CoSb3 skutterudite | HSEsol (remark: without LO-TO splitting) | highest phonon wavenumber at q = 0 (without LO–TO splitting): 293 cm^-1 [experiment: highest zone-centre phonon = 275 cm⁻¹ (skutterudite, highest infrared-active F_u mode, far-infrared spectroscopy)]
chalcopyrite LiGaTe2 [I-42d] | BLYP | calculated E_g: 1.31 eV [experiment: band gap = 2.31 eV (chalcopyrite)]
Ag2PdO2 [Immm] | LAK | lattice parameter along the a axis: 3.086 Å | lattice constant b: 4.623 Å | cell parameter along the c axis: 10.272 Å [experiment: a = 3.008, b = 4.555, c = 9.898 Å (diffraction, on the paper's own axes)]
triclinic RuP4 | r2SCAN0 | atomic volume: 15.3 Å³ per atom [experiment: volume = 15.44 Å³/atom (diffraction)]
MnAl2O4 spinel | RPBE | formation enthalpy: -2.40 eV per atom [experiment: formation enthalpy = -2100 kJ/mol (298 K)]
chalcopyrite ZnSnP2 [I-42d] | r2SCAN+rVV10 | atomic volume: 22.4 Å³ per atom
rock-salt LaS [Fm-3m] | BLYP (remark: the same as without the splitting, since it is a metal in BLYP) | highest phonon frequency as q → 0 including the nonanalytic term: 232 cm^-1
orthorhombic EuZnGeS4 [Fddd] | vdW-DF-cx | formation enthalpy: -1.02 eV per atom
C40 VSi2 | PBEsol | atomic volume: 12.5 Å³ per atom [experiment: volume = 12.82 Å³/atom (diffraction)]
beta-NaBH4 [P4_2/nmc] | rVV10 | lattice parameter along the a axis: 4.279 Å | cell parameter along the c axis: 5.803 Å [experiment: a = 4.332 Å (low-temperature tetragonal, below 190 K, X-ray diffraction)]
witherite (BaCO3) | PBEsol | atomic volume: 14.9 Å³ per atom [experiment: volume = 15.23 Å³/atom (diffraction)]
C15 HfV2 [Fd-3m] | PBE | lattice parameter along the a axis: 7.319 Å [experiment: a = 7.398 Å (diffraction)]
Be2(BO3)(OH) [Pbca] | BLYP | calculated direct gap E_g^dir: 5.78 eV
rock-salt ZrN [Fm-3m] | BLYP | lattice parameter along the a axis: 4.647 Å [experiment: a = 4.56 Å (NaCl type)]
honeycomb Na2IrO3 | vdW-DF-cx | atomic volume: 11.4 Å³ per atom
diamond-cubic Ge [Fd-3m] | revTPSS | elastic stiffness coefficient c33: 115 GPa | elastic stiffness coefficient c44: 60.5 GPa | elastic stiffness coefficient c66: 60.5 GPa [experiment: C44 = 67.1 GPa (at room temperature, by ultrasonic waves, on a single crystal)]
XA-type Fe2CoSi | r2SCAN+D3 | lattice parameter along the a axis: 5.540 Å [experiment: a = 5.64 Å (polycrystal, 295 K, powder X-ray diffraction)]
monoclinic Bi2Mo3O12 [P2_1/c] | vdW-DF-cx | atomic volume: 13.9 Å³ per atom [experiment: volume = 13.99 Å³/atom (diffraction)]
cubic CoPt3 [Pm-3m] | B3LYP | isotropic shear modulus: 66.2 GPa | effective isotropic Young modulus Y: 178 GPa | Poisson's ratio (polycrystalline average): 0.340 | elastic stiffness coefficient c11: 242 GPa | elastic stiffness coefficient c12: 156 GPa | elastic stiffness coefficient c13: 156 GPa [experiment: C11 = 297 GPa (L12 ordered (Cu3Au type), single crystal, 300 K, inelastic neutron scattering)]
Heusler Ni2HfGa | LAK | formation enthalpy: -0.47 eV per atom
Rh2TiSn [I4/mmm] | optB88-vdW | atomic volume: 15.8 Å³ per atom
triclinic BaPd(IO3)4 [P1] | r2SCANh | calculated E_g: 3.39 eV [experiment: band gap = 1.97 eV (UV-vis diffuse reflectance)]
orthoferrite TmFeO3 | PBE (remark: 4f moments left out) | site-resolved spin magnetic moment of Fe: 3.52 μB
AgBiP2S6 [P-1] | PBEsol | atomic volume: 21.8 Å³ per atom [experiment: volume = 21.67 Å³/atom (293 K, diffraction)]